First-principles data

- Li2O (Fm-3m), -2% biaxial strain in the (001) plane: PBEsol (remark: without LO-TO splitting) ω_max(Γ) 570 cm-1 [observed: unstrained Li2O (antifluorite, Fm-3m): highest zone-centre phonon 520 cm⁻¹ (powder, Raman spectroscopy)]
- NaCl-type hafnium carbide, -1.5% uniaxial strain along [001]: PBEsol (remark: without LO-TO splitting) ω_max(Γ) 499 cm-1
- zincblende aluminum phosphide (F4̄3m, no. 216): LDA (remark: without LO-TO splitting) ω_max(Γ) 439 cm-1 [observed: zone-centre TO phonon 54.3 meV]
- TiSiC2 (P-4m2), on the lattice of GeSiC2: PET-OMAD-S (machine-learned potential) (remark: without LO-TO splitting) ω_max(Γ) 786 cm-1